Simulation summary

We ran PBEsol on orthorhombic Ag3RbF6 (space group No. 65) and found that its cell volume per atom is 16.7 Å3/atom.

When alpha-Pd3Nb (+2.4% isotropic strain within the (001) plane) is calculated with r2SCAN, the cell volume per atom is 15.6 Å3/atom. When unstrained Pd3Nb (I4/mmm) is measured, the volume is 15.01 Å³/atom (diffraction).

When tetragonal Ga2Mn5Ge (space group No. 119) (+2% isotropic strain within the (001) plane) is calculated with MACE-MPA-0 (machine-learned potential) (remark: not the ground state), the cell volume per atom is 13.2 Å3/atom.

When Sr2Pd2Ag (space group C2/c) is calculated with PET-OMAD-S (machine-learned potential), the cell volume per atom is 23.5 Å3/atom.

When trigonal Ni2Au7 (space group No. 162) (-1% strain applied along the [1-100] axis) is calculated with r2SCAN, the cell volume per atom is 16.1 Å3/atom.

When trigonal Zn5MgSeTe5 (space group No. 156) is calculated with PBEsol, the cell volume per atom is 27.7 Å3/atom.

We ran PBEsol on rhombohedral SrHg4As2 (space group No. 166) (-0.8% strain applied along the [11-20] axis) and found that its cell volume per atom is 24.4 Å3/atom.

When tetragonal PdRhLaSbAs (space group No. 129) (-4.5% isotropic strain within the (001) plane) is calculated with PBEsol, the cell volume per atom is 19.5 Å3/atom.

When tetragonal NiFe3Co4 (space group No. 115) (external pressure of 12 GPa) is calculated with LDA (remark: doubtful), the cell volume per atom is 9.4 Å3/atom.

We ran MACE-MPA-0+D3(BJ) (machine-learned potential) on tetragonal C4H8I4Sn (space group No. 114) (+1.5% isotropic strain within the (110) plane) (remark: doubtful: it relaxed to a cell whose proportions differ from the given one's by over 8%) and found that its cell volume per atom is 18.6 Å3/atom. Experiment gives unstrained C4H8I4Sn (P-421c) a volume of 19.25 Å³/atom (298 K, diffraction).

When tetragonal V2Se (space group No. 129) (+2.4% strain applied along the [001] axis) is calculated with rev-vdW-DF2, the cell volume per atom is 16.1 Å3/atom.

When Li2CdSTe (space group P3m1) (+3% biaxial strain in the (0001) plane) is calculated with r2SCAN, the cell volume per atom is 23.4 Å3/atom.

We ran BEEF-vdW on cubic AlNi4U (space group No. 216) and found that its cell volume per atom is 13.8 Å3/atom.

We ran PET-OMat-S (machine-learned potential) on tetragonal Cu2MgSiS4 (space group No. 121) and found that its cell volume per atom is 18.9 Å3/atom. Experiment gives Cu2MgSiS4 (Pmn21) a volume of 18.83 Å³/atom (293 K, diffraction).

When trigonal TiWS2Se2 (space group No. 156) is calculated with GFN1-xTB (tight binding) (remark: doubtful: it relaxed to a cell whose proportions differ from the given one's by over 8%), the cell volume per atom is 17.5 Å3/atom.

We ran PBEsol on tetragonal VZr8 (space group No. 139) (-3% isotropic strain within the (001) plane) and found that its cell volume per atom is 20.8 Å3/atom.